| Compound | Symmetry | System | Theory | Remark | Result | measured |
|---|---|---|---|---|---|---|
| BaCa2O3 | Immm | - | LDA | - | calculated band gap 2.61 eV | - |
| ordered Ga0.5Al0.5BN2 | Cm | - | GGA-PBEsol | - | volume 8.2 Å³/atom | - |
| NbOClBr2 | C2 | - | HSE06+D3(BJ) | - | calculated smallest direct gap 3.212 eV | - |
| CaNbB4 | P6/mmm | - | PBEsol+DMFT | - | largest lasting moment of a d shell in the paramagnet 0.061 μB; largest instantaneous moment of a d shell 1.670 μB; mass enhancement of the quasiparticles 1.031 | - |
| CsBrF2 | Pnnm | +0.5% biaxial strain parallel to (010) | WC | - | volume 25.7 Å³/atom | - |
| Cs2ZnCl4 | I4/mmm | - | PBEsol+D3 | - | shear modulus (Hill average) 8.71 GPa; Young's modulus (Hill average) 23.23 GPa; elastic constant C11 43.87 GPa; elastic constant C12 12.00 GPa; elastic constant C13 13.94 GPa | - |
| Lu2In2GaN5 | R-3m | - | GGA-PBEsol | - | bulk modulus 187 GPa | - |
| Pb5HgTe6 | C2/m | - | GFN1-xTB (tight binding) | - | lowest optical phonon at the zone centre (negative if imaginary) 40.32 cm⁻¹ | - |
| BaAu2SiTe3Se | P1 | - | GGA-PBEsol | doubtful: the gap is so narrow that the bands may be inverted | hole mass (harmonic mean over directions) 0.333 m_e | - |
| Cr3Si | Fm-3m | [001] axis strained uniaxially by -1.6% | SevenNet-0 (machine-learned potential) | - | volume 11.3 Å³/atom | unstrained Cr3Si (Pm-3n): volume = 11.81 Å³/atom (diffraction) |
| ordered Si0.5Ge0.5O2 | P1 | at 4 GPa | HSE06 | - | volume 12.1 Å³/atom | - |
| Po3TeCl4 | Cm | - | HSE06+D3(BJ) | - | mean electron mass 0.26 m_e | - |
| SrTiN2 | P4/nmm | - | DD-RSH-CAM | - | calculated band gap 2.15 eV | band gap = 1.63 eV (polycrystal, optical absorption edge) |
| NiSe2 | P-3m1 | +2.4% biaxial strain parallel to (0001) | mBEEF | - | density of states within about 0.2 eV of the Fermi level 0.451 states/eV per atom; mean Fermi velocity 4.733 10⁵ m/s | - |
| CuBC4N4 | P-43m | +1.2% biaxial strain parallel to (111) | HSE06 | - | calculated smallest direct gap 4.967 eV | - |
| SrAuSi | Pmma | - | GGA-PBEsol | - | energy of formation -0.61 eV/atom | - |
| CsErTe2 | R-3m | - | MACE-MPA-0 (machine-learned potential) | not the ground state | bulk modulus 26 GPa | - |
| SrS4 | C2/c | - | GGA-PBEsol | - | bulk modulus 32 GPa | - |
| LaRu2GeP | I4mm | lattice fixed to that of SrRu2GeP | HISS+SOC | - | density of states within about 0.2 eV of the Fermi level 0.328 states/eV per atom | - |
| ZrSi | Pm-3m | - | LDA | - | energy of formation -0.43 eV/atom | ZrSi (FeB type, Pnma): formation enthalpy = -37 kcal/mol (298 K) |
| ordered MgAl0.75Ga0.25AsO | P1 | - | MACE-MPA-0 (machine-learned potential) | - | volume 17.2 Å³/atom | - |
| CsBe4P2As | P4/mmm | - | r²SCAN | - | hole mass (harmonic mean over directions) 0.320 m_e | - |
| ordered In2Si1.5Ge0.5O7 | R-3m | - | r²SCAN | - | volume 9.8 Å³/atom | - |
| half-Heusler ZrRhBi | - | - | BLYP | - | hole mass (harmonic mean over directions) 0.296 m_e; shear modulus (Hill average) 44.40 GPa; Young's modulus (Hill average) 117.5 GPa; elastic constant C11 171.1 GPa; elastic constant C12 79.85 GPa | - |